According to HSE06+D3, C6H4BrNO (space group P21) has a cell parameter a of 7.327 Å, a unit-cell parameter b of 4.064 Å, a unit-cell edge length c of 11.48 Å, a calculated density of 1.872 g/cc, a mean NN distance of 1.212 Å and a lattice angle β of the conventional cell of 105.2 degrees. In the lab, it shows a = 6.436, b = 3.837, c = 12.878 Å (single crystal, 100 K, single-crystal diffraction, on the paper's own axes).
According to r2SCAN meta-GGA, SrAuGe2 (space group Cmcm) has a cell parameter a of 4.585 Å, a unit-cell parameter b of 18.50 Å, a unit-cell edge length c of 4.333 Å, a calculated density of 7.770 g/cc, a mean NN distance of 2.769 Å and a distance from germanium to the closest atom in its first coordination shell of 2.529 Å.
According to DFT (PBEsol), Mn3Fe3Pt2Ni2 (space group P4mm) has a cell parameter a of 2.718 Å, a unit-cell edge length c of 16.55 Å, a calculated density of 11.40 g/cc, a mean NN distance of 2.488 Å, a distance from platinum to the closest atom in its first coordination shell of 2.624 Å and a longest center-to-vertex distance in the Pt coordination polyhedron of 2.718 Å.
According to r2SCAN meta-GGA, tin niobate (space group C2/c) (-3.6% uniaxial strain along [100]) has a cell parameter a of 16.56 Å, a unit-cell parameter b of 4.956 Å, a unit-cell edge length c of 5.613 Å, a calculated density of 5.776 g/cc, a mean NN distance of 1.905 Å and a distance from oxygen to the closest atom in its first coordination shell of 1.833 Å. Experiment gives SnNb2O6 (C2/c) a = 17.12 Å (film, 20 nm, X-ray diffraction, on the paper's own axes).
According to r2SCAN meta-GGA, ZrTi2S (space group Cmcm) has a cell parameter a of 3.489 Å, a unit-cell parameter b of 9.680 Å, a unit-cell edge length c of 7.754 Å, a calculated density of 5.555 g/cc and a mean NN distance of 2.556 Å.
According to r²SCAN+D3(BJ), HfZr2STe5 (space group Cm) (+1% biaxial strain in the (001) plane) has a cell parameter a of 15.17 Å, a unit-cell parameter b of 3.949 Å, a unit-cell edge length c of 9.524 Å, a calculated density of 6.312 g/cc, a mean NN distance of 2.771 Å and a distance from tellurium to the closest atom in its first coordination shell of 2.865 Å.
According to r2SCAN meta-GGA, Sc5InN6 (space group P4/mmm) (-1% biaxial strain in the (001) plane) has a cell parameter a of 3.173 Å, a unit-cell edge length c of 13.74 Å, a calculated density of 5.085 g/cc, a mean NN distance of 2.240 Å, a distance from nitrogen to the closest atom in its first coordination shell of 2.232 Å and a longest center-to-vertex distance in the N coordination polyhedron of 2.380 Å.
According to r2SCAN meta-GGA, Y4RuNi3 (space group I4/mmm) (-0.75% biaxial strain in the (001) plane) has a cell parameter a of 4.735 Å, a unit-cell edge length c of 27.23 Å, a calculated density of 6.883 g/cc, a mean NN distance of 2.907 Å, a distance from nickel to the closest atom in its first coordination shell of 2.898 Å and a longest center-to-vertex distance in the Ni coordination polyhedron of 2.927 Å.
According to DFT (PBEsol), CoAg6Al (space group P4/mmm) (+1.5% biaxial strain in the (001) plane) has a cell parameter a of 4.044 Å, a unit-cell edge length c of 7.719 Å, a calculated density of 9.642 g/cc, a mean NN distance of 2.783 Å, a distance from aluminum to the closest atom in its first coordination shell of 2.820 Å and a longest center-to-vertex distance in the Al coordination polyhedron of 2.860 Å.
At the r2SCAN meta-GGA level, PbSn2HgTe4 (space group P2/m) shows a cell parameter a of 7.778 Å, a unit-cell parameter b of 4.493 Å, a unit-cell edge length c of 7.781 Å, a calculated density of 7.513 g/cc and a mean NN distance of 3.152 Å.
At the r2SCAN meta-GGA level, MgZr3Ir2NiIn2 (space group Amm2) shows a cell parameter a of 3.350 Å, a unit-cell parameter b of 13.13 Å, a unit-cell edge length c of 7.493 Å, a calculated density of 9.784 g/cc and a mean NN distance of 2.682 Å.
At the r2SCAN meta-GGA level, Zr6N (space group P-31m) shows a cell parameter a of 5.685 Å, a unit-cell edge length c of 5.181 Å, a calculated density of 6.429 g/cc, a mean NN distance of 2.258 Å, a distance from zirconium to the closest atom in its first coordination shell of 2.258 Å and a longest center-to-vertex distance in the Zr coordination polyhedron of 2.258 Å.
According to r2SCAN meta-GGA, CuHg2AlSe4 (space group Cm) (+2% uniaxial strain along [001]) has a cell parameter a of 15.47 Å, a unit-cell parameter b of 4.096 Å, a unit-cell edge length c of 7.285 Å, a calculated density of 6.526 g/cc, a mean NN distance of 2.452 Å and a distance from copper to the closest atom in its first coordination shell of 2.364 Å.
At the DFT (PBEsol) level, D019 Ni3In shows a cell parameter a of 5.266 Å, a unit-cell edge length c of 4.165 Å, a calculated density of 9.659 g/cc, a mean NN distance of 2.513 Å, a distance from nickel to the closest atom in its first coordination shell of 2.473 Å and a longest center-to-vertex distance in the Ni coordination polyhedron of 2.794 Å. As measured, Ni3In (P63/mmc) has a = 5.32 Å (Ni3Sn type).
At the DFT (PBEsol) level, CePt2Zn3 (space group P6/mmm) (-1% biaxial strain in the (0001) plane) shows a cell parameter a of 5.210 Å, a unit-cell edge length c of 4.322 Å, a calculated density of 11.87 g/cc, a mean NN distance of 2.682 Å, a distance from zinc to the closest atom in its first coordination shell of 2.605 Å and a longest center-to-vertex distance in the Zn coordination polyhedron of 2.633 Å.
According to r²SCAN+D3(BJ), CS2 (space group Pa-3) has a cell parameter a of 6.805 Å, a calculated density of 1.605 g/cc, a mean NN distance of 1.547 Å and a shortest C–X distance (X any atom) of 1.547 Å. In the lab, CS2 (Cmce) shows a density of 1.554 g/cm³.